corundum-type Mg4O9Ta2 (P-3c1, #165)
functional: BLYP
remark: the highest of several in any direction
LO phonon frequency at Γ: 766 1/cm

α-NiS (P63/mmc, #194)
functional: PBE0
cell volume per atom: 14.5 Å³/atom
measured: volume = 13.60 Å³/atom (diffraction)

Al2CuO4 spinel
functional: B3LYP
unit cell dimension a: 8.137 Å
measured: a = 8.09 Å (H1_1 (spinel type), diffraction)

K2CuIn3Se6 (C2/c)
functional: MS2
unit cell dimension a: 11.536 Å
b-axis length: 11.548 Å
unit-cell parameter c: 21.408 Å
∠(a, c): 97.90 degrees

alpha′-Ga2S3 (Cc, #9)
functional: r2SCAN+rVV10
cell volume per atom: 21.4 Å³/atom
measured: volume = 21.34 Å³/atom (294 K, diffraction)

Au2Hf (I4/mmm, #139)
functional: optB86b-vdW
total magnetic moment per atom: 0.00 μB per atom

Co2SiTi (Fm-3m, #225)
functional: DFT (r2SCAN)
unit cell dimension a: 5.722 Å
measured: a = 5.733 Å (L2_1 Heusler, 300 K)

Br2Zn (I41/acd, #142)
functional: PBE+D3
formation energy per atom: -0.85 eV/atom
measured: formation enthalpy = -328 kJ/mol (298 K)

lawrencite (FeCl2) (R-3m)
functional: r2SCAN+U+rVV10, with HSE06's ε∞
static k value: 6.1

BaHgS2 (Pmc21, #26), on the r2SCAN+rVV10 structure
functional: G0W0@r2SCAN
calculated direct band gap: 2.37 eV

chalcopyrite GeP2Zn
functional: PBE+D3
elastic constant C33: 128 GPa
elastic constant C44: 66.3 GPa
elastic constant C66: 65.5 GPa

tetragonal SeTl
functional: rVV10
formation energy per atom: -0.25 eV/atom
measured: formation enthalpy = -14.57 kcal/mol (298 K)

LiSn2As2 (R-3m)
functional: RPBE
cell volume per atom: 25.2 Å³/atom

NiAs-type PtSn (P63/mmc, #194)
functional: PET-OMat (a learned potential that was trained on PBE), at its own relaxed structure and not DFT's
formation energy per atom: -0.58 eV/atom
measured: formation enthalpy = -117.2 kJ/mol (298 K, direct calorimetry)

jadarite B3HLiNaO8Si
functional: DFT (r2SCAN)
formation energy per atom: -2.51 eV/atom

barite-type BaCrO4, on the r2SCAN structure
functional: r2SCAN with independent particles and HSE06's gap, where absorption reaches 1 per μm
calculated optical band gap energy: 4.41 eV
measured: band gap = 2.63 eV (powder, UV-visible diffuse reflectance)